r2SCAN run on Mg2ScTa in Pmm2, (001)-plane biaxial strain: +2% finished: density of states N(E) averaged over approximately E_F ± 0.2 eV = 0.866 states/eV per atom
LDA run on YZrCl2, two-dimensional (2D) nanosheet, in-plane strain: +1.2%, biaxial finished: density of states N(E) averaged over approximately E_F ± 0.2 eV = 0.946 states/eV per atom
PBE run on RuIrGeSi in P4mm, (001)-plane biaxial strain: +0.5% finished: density of states N(E) averaged over approximately E_F ± 0.2 eV = 0.539 states/eV per atom, ⟨v_F⟩ = 4.419 10⁵ m/s, total energy per atom referenced to zero strain = 0.854 meV/atom, mean in-plane stress (negative in compression) = 1.454 GPa
PBE run on CSi3 in P3m1, +3.6% shear deformation between [0001] and [1-100] finished: density of states N(E) averaged over approximately E_F ± 0.2 eV = 0.246 states/eV per atom, ⟨v_F⟩ = 5.592 10⁵ m/s
PBE run on ordered Sn0.5Ge0.5 in R3m, (0001)-plane biaxial strain: +3% finished: density of states N(E) averaged over approximately E_F ± 0.2 eV = 0.158 states/eV per atom
PBE run on GaAl2 in I4/mmm finished: density of states N(E) averaged over approximately E_F ± 0.2 eV = 0.405 states/eV per atom
PBEsol run on hcp Cu in P63/mmc finished: density of states N(E) averaged over approximately E_F ± 0.2 eV = 0.322 states/eV per atom, ⟨v_F⟩ = 10.04 10⁵ m/s
LDA (VWN) run on TiCrC2 in R-3m finished: density of states N(E) averaged over approximately E_F ± 0.2 eV = 0.481 states/eV per atom, ⟨v_F⟩ = 2.875 10⁵ m/s
PBE run on NiCu2Al5 in Pmm2 finished: density of states N(E) averaged over approximately E_F ± 0.2 eV = 0.385 states/eV per atom
PBE run on FeWSn2 in P2_1 finished: density of states N(E) averaged over approximately E_F ± 0.2 eV = 0.760 states/eV per atom, spin polarisation near the Fermi level = -47.87 %, largest local magnetic moment (spin contribution) = 2.164 μ_B
LDA run on In3NPAs in P3m1 finished: density of states N(E) averaged over approximately E_F ± 0.2 eV = 0.117 states/eV per atom, Voigt–Reuss–Hill shear modulus = 28.64 GPa, VRH Young's modulus = 76.39 GPa, elastic constant C11 = 114.2 GPa, elastic constant C12 = 54.67 GPa, elastic constant C13 = 51.09 GPa
PBE run on LuCuSn in P6_3mc, (10-10)-plane biaxial strain: +0.8% finished: density of states N(E) averaged over approximately E_F ± 0.2 eV = 0.151 states/eV per atom
PBEsol run on ordered CoGa0.5Al0.5 in P4/mmm finished: density of states N(E) averaged over approximately E_F ± 0.2 eV = 0.520 states/eV per atom, ⟨v_F⟩ = 2.596 10⁵ m/s
PBEsol run on Pt3Ge2 in Cmcm, uniaxial strain ∥ [010]: -1.2% finished: density of states N(E) averaged over approximately E_F ± 0.2 eV = 0.399 states/eV per atom, total energy per atom referenced to zero strain = 1.078 meV/atom, σ_uniaxial (tensile > 0) = -1.654 GPa
WC run on LiC in F-43m finished: density of states N(E) averaged over approximately E_F ± 0.2 eV = 1.140 states/eV per atom, ⟨v_F⟩ = 3.594 10⁵ m/s
LDA run on W2Cu3Co3 in Amm2 finished: density of states N(E) averaged over approximately E_F ± 0.2 eV = 0.855 states/eV per atom
LDA run on β-MnO2 in P42/mnm (remark: not the ground state; doubtful: the average over energy may be far from the value at the Fermi level itself, and can even change the other way) finished: density of states N(E) averaged over approximately E_F ± 0.2 eV = 0.251 states/eV per atom, spin polarisation near the Fermi level = 91.42 %
PBEsol run on VNbSiN in R3m, at 1.5 gigapascals finished: density of states N(E) averaged over approximately E_F ± 0.2 eV = 0.903 states/eV per atom, ⟨v_F⟩ = 3.100 10⁵ m/s
PW91 run on PtMn3 in Pm-3m, keeping the PtNi3 lattice finished: density of states N(E) averaged over approximately E_F ± 0.2 eV = 1.145 states/eV per atom, spin polarisation near the Fermi level = 13.97 %, largest local magnetic moment (spin contribution) = 0.857 μ_B [expt.: PtMn3 (Pm-3m): ordered moment 3 μB (for Mn, give or take 0.3, at 77 K, by neutron diffraction, on a powder)]
PBE run on NbSiC2 in P3m1 finished: density of states N(E) averaged over approximately E_F ± 0.2 eV = 0.249 states/eV per atom
r2SCAN run on ordered LaAl1.5In0.5 in Pmm2, (001)-plane biaxial strain: -2% finished: density of states N(E) averaged over approximately E_F ± 0.2 eV = 0.467 states/eV per atom
PBE run on Cu3GeTe in Pmmm finished: density of states N(E) averaged over approximately E_F ± 0.2 eV = 0.570 states/eV per atom
PW91 run on β-MoGe2 in I4/mmm finished: density of states N(E) averaged over approximately E_F ± 0.2 eV = 0.257 states/eV per atom, ⟨v_F⟩ = 3.808 10⁵ m/s
rSCAN run on MgSiAs2 in R-3m finished: density of states N(E) averaged over approximately E_F ± 0.2 eV = 0.369 states/eV per atom, ⟨v_F⟩ = 6.493 10⁵ m/s